We ran DFT (PBE) on tetragonal LaOCl (+3% biaxial strain in the (100) plane) and found that its static dielectric constant is 21. Experiment gives LaOCl (P4/nmm) a static permittivity of 10.8 (nanostructure, along c).